DFT results

C₁₄H₉I in Pnma, #62
functional: vdW-DF2
conduction-band effective mass: 2.87 m_0

CoRh₄ in I4/m, #87
functional: BLYP
magnetic moment per atom: 0.51 Bohr magnetons per atom

Sr2Cu2O5 in Pbam, +1.2% uniaxial strain along [100]
functional: PBEsol
cell volume per atom: 12.2 Å^3/atom

Ag₃CuSe₆Si₂ in P1, #1, under 2 GPa pressure
functional: r²SCAN
calculated electronic band gap: 0.47 eV

Hg₂S₃Sn₂Te in Cm, #8
functional: SevenNet-0 (machine-learned potential)
heat of formation: -0.24 eV per atom

In7Te10 in R32
functional: GW (G0W0 from r²SCAN)
calculated lowest direct bandgap: 1.958 eV

BiO₄Ta in P2/c, #13
functional: r²SCAN
⟨d⟩ from the Bi site to its 6 NNs: 2.374 Å

BeAg2PbTe4 in Ama2
functional: r²SCAN
DOS near EF (about ±0.4 eV): 0.412 states/eV per atom

Cr2AlInSe6 in Cm, spins alternating (001) planes
functional: rev-vdW-DF2
cell volume per atom: 22.9 Å^3/atom

Bi₄Ga₅InP₂ in P3m1, #156
functional: r²SCAN
heat of formation: -0.04 eV per atom

Bi₂ClO₄Tm in P4/mmm, #123
functional: SevenNet-l3i5 (machine-learned potential)
cell volume per atom: 16.9 Å^3/atom
lab value: volume = 16.29 Å³/atom (diffraction)

Ni₃P₂ in P-4m2, #115, uniaxial [100] strain of +2%
functional: HSE06
cell volume per atom: 11.8 Å^3/atom

O₈SnV₃ in P2, #3, +2.25% biaxial strain parallel to (100), zero out-of-plane strain
functional: PBEsol
DOS near EF (about ±0.4 eV): 0.452 states/eV per atom
spin polarization near the Fermi level: 87.57 %
largest local magnetic moment (spin contribution): 1.197 μ_B
strain energy per atom: 14.03 meV per atom
mean biaxial stress (tension positive): 9.880 GPa

Ag3BiSe4 in Pmn21
functional: WC
remark: doubtful: it includes the strain energy of another functional's geometry
heat of formation: 0.09 eV per atom

Al₂InN₄Sc in Cmmm, #65, under 1.5 GPa pressure
functional: DD-r²SCANH
calculated lowest direct bandgap: 4.111 eV

FeMn₂NPd in P4/mmm, #123
functional: LDA
DOS near EF (about ±0.2 eV): 1.239 states/eV per atom
spin polarization near the Fermi level: 3.47 %
largest local magnetic moment (spin contribution): 2.243 μ_B

Au8Cd3 in C2/m
functional: HSE06
calculated electronic band gap: 0.00 eV

Be₃Cd₄S₆Se in R3m, #160
functional: PET-MAD-S 1.6 (machine-learned potential)
bulk modulus: 66 GPa

Pu in Fddd, #70
functional: r²SCAN
remark: doubtful
a-axis lattice constant: 3.614 Å
length of lattice vector c: 6.862 Å

GaNi₂S₃ in Cm, #8, Cm configuration
functional: PET-OMat-S (machine-learned potential)
bulk modulus: 82 GPa

AcInOS₂ in P4/nmm, #129
functional: PBEsol
harmonic mean of the directional hole effective masses: 0.590 m_0

NiAs-type AlAs, +2% [0001] uniaxial strain, lateral dimensions fixed
functional: LDA+SOC
DOS near EF (about ±0.2 eV): 0.230 states/eV per atom
avg. Fermi velocity vF: 6.131 10⁵ m/s

Br₆CoRu in C2/m, #12
functional: r²SCAN+rVV10
mass density: 5.143 g/cm³
mean nearest-neighbor separation: 2.421 Å
a-axis lattice constant: 6.369 Å
cell parameter along the b axis: 10.89 Å
length of lattice vector c: 6.378 Å
cell angle beta (conventional cell): 111.1 °

Cr₄Mo₃ in C2/m, #12, cell parameters taken from Ti₄Mo₃
functional: r²SCAN
mean nearest-neighbor separation: 2.720 Å
⟨d⟩ from the Cr site to its 14 NNs: 2.938 Å

pyrochlore La₂O₇Sn₂, uniaxial [001] strain of -3%
functional: PBE0
calculated electronic band gap: 5.08 eV
lab value: unstrained La2O7Sn2 (pyrochlore, Fd-3m): band gap = 4.5 eV

Cu2Co2TeO6 in C2/m
functional: SOGGA
remark: doubtful: it includes the strain energy of another functional's geometry
heat of formation: -0.64 eV per atom

Pd2Pt2Cu in Cmcm
functional: r²SCAN
mass density: 15.40 g/cm³
mean nearest-neighbor separation: 2.673 Å
a-axis lattice constant: 3.885 Å
cell parameter along the b axis: 18.89 Å
length of lattice vector c: 3.916 Å
⟨d⟩ from the Pt site to its 12 NNs: 2.746 Å

AgF₆Pt in R-3, #148, initial symmetry P-1
functional: PBEsol
cell volume per atom: 13.8 Å^3/atom

AlCW₂ in P6₃/mmc, #194, under +1.12% shear between [11-20] and [0001]
functional: MACE-MPA-0 (machine-learned potential)
strain energy per atom: 0.679 meV per atom
τ: 1.461 GPa

Ga₄InP₄Sb in Imm2, #44, -2% (001) biaxial strain
functional: PBEsol
strain energy per atom: 7.024 meV per atom
mean biaxial stress (tension positive): -2.464 GPa

Ag₃Al₄Mg₂Pd in P1, #1, uniaxial [100] strain of +1.6%
functional: r²SCAN
cell volume per atom: 17.1 Å^3/atom

Ir2PtAl3 in P4/mmm
functional: SevenNet-l3i5 (machine-learned potential)
heat of formation: -0.97 eV per atom